DFT results

compound, space group, system, measured, theory, remark, result
AsIrTe(110), No. 14, film thickness 13.1 Å, -, r2SCAN, doubtful, work function φ 4.6 eV
BaLaNO, No. 26, -, -, PBEsol+D3(BJ), -, calculated largest energy gap near the Fermi level 1.107 eV; calculated ε(lowest unoccupied) − ε(highest occupied) 1.107 eV
BaO3Sn2, No. 63, -, -, vdW-DF2, -, reciprocal of the direction-averaged inverse hole effective mass 0.462 m_e
AlO3Sc perovskite, -, "Mn_Al defect, site fraction 1/8", -, r2SCAN+rVV10, -, ΔE_sub 3.5 eV
Hf2MoN2Ti(010), No. 38, film thickness 3.7 Å, -, optB88-vdW, -, work function φ 4.0 eV
rhombohedral BaBiO3, R-3, "(11-20) surface, 12.4 Å film", -, PBEsol, -, ionization energy 5.0 eV
As3GeLa6S2, No. 2, "Ge_i (q = 0) defect, supercell size: 36 atoms", -, HSE06, -, average DOS within approximately ±0.4 eV of the Fermi level 0.250 states/eV per atom
GeLiLuNi, No. 216, -, -, PBEsol, without LO-TO splitting, highest-frequency Γ mode without LO–TO splitting 408 cm-1
HgS4Te2Zn5, No. 146, "V_S (q = 0) defect (site 2 of 2), 24-atom supercell, elemental reference states", -, PBEsol, -, defect formation enthalpy ΔHf 2.7 eV
Ag4Ba3La(110), No. 123, film thickness 5.6 Å, -, HISS, -, work function φ 2.4 eV
AgPd2Y5, No. 69, "V_Ag (q = 0) defect, supercell size: 32 atoms", -, optB88-vdW, -, average DOS within approximately ±0.4 eV of the Fermi level 1.139 states/eV per atom
Li4SSe(101), No. 123, film thickness 6.7 Å, -, HSE06, -, ionization energy 5.2 eV
La2FeCoO6, R-3, -, -, PBEsol+SOC, -, net spin moment 0.5 μB/atom
BaF4Mg(010), No. 63, film thickness 21.6 Å, -, HSE06, -, surface energy per unit area 0.3 J/m²
Mg2NF, I41/amd, -, "a = 4.186, c = 10.042 Å (diffraction)", HSE06, -, lattice parameter a 4.166 Å; unit cell dimension c 10.07 Å
HLaO(110), No. 216, film thickness 11.9 Å, -, r2SCAN+rVV10, -, surface energy per unit area 1.0 J/m²
I2PSbSr4, No. 10, "Sn_Sb defect, site fraction 1/4", -, PBEsol+SOC, -, total spin moment ms of the cell 0.928 μ_B; highest spin moment of any atom 0.227 μ_B; maximum absolute local orbital moment 0.009 μ_B
Ba3HfTi2O9, P-3m1, -, -, r2SCAN, -, lattice parameter a 5.730 Å; unit cell dimension c 7.025 Å
Mo3VSe8, Imm2, -, -, LDA, -, average DOS within approximately ±0.4 eV of the Fermi level 0.382 states/eV per atom
BiS2Sc(010), No. 15, film thickness 9.1 Å, -, BEEF-vdW, -, work function φ 4.5 eV
FeO4S, No. 31, "V_O (q = 0) defect (site 2 of 3), supercell size: 24 atoms", -, MGGAC, not the ground state, total spin moment ms of the cell 16 μ_B; highest spin moment of any atom 3.739 μ_B
Ga7InSe5Te3, No. 156, "V_Te (q = 0) defect (site 3 of 3), supercell size: 48 atoms", -, N12-SX, -, calculated largest energy gap near the Fermi level 0.971 eV; calculated ε(lowest unoccupied) − ε(highest occupied) 0.971 eV
MgCd2HgTe4, R3m, "(11-20) surface, 6.9 Å film", -, WC, -, CBM depth below vacuum 3.7 eV
Rh6B2Sn3Bi2, P-62m, "Pd substituting for Rh, 1 in 12", -, HSE06, -, average DOS within approximately ±0.4 eV of the Fermi level 0.364 states/eV per atom
Ir2Sc3Sn(101), No. 123, film thickness 9.0 Å, -, r2SCAN, -, mean NN distance 2.720 Å; film thickness measured between the outermost atomic centers 7.906 Å; shortest nearest-neighbor distance 2.584 Å
AuI4K(001), No. 14, film thickness 13.5 Å, -, PBEsol, -, ionization energy 5.5 eV
S5Se3, No. 1, -, -, rev-vdW-DF2, -, electron effective mass m* 0.28 m_e
As4CdSi2Zn, No. 82, -, -, LDA+U, -, V/N 22 Å^3/atom
La3RuSn, No. 11, -, -, MACE-MPA-0 (machine-learned potential), -, compression modulus 38 GPa
Cs2I4InRb, No. 10, "Br_I defect (next to 3 Cs, 1 In and 2 Rb), site fraction 1/16", -, r2SCAN, -, ΔE_sub -0.4 eV
AlDyZn, No. 189, -, -, PBEsol, -, average DOS within approximately ±0.4 eV of the Fermi level 2.016 states/eV per atom; spin polarisation of the electronic states near the Fermi level -76.27 %; highest spin moment of any atom 4.673 μ_B
Ba2MoO8W, No. 82, "Cl_O defect (next to 1 W), site fraction 1/16", -, TASK, -, total spin moment ms of the cell 1 μ_B; highest spin moment of any atom 0.738 μ_B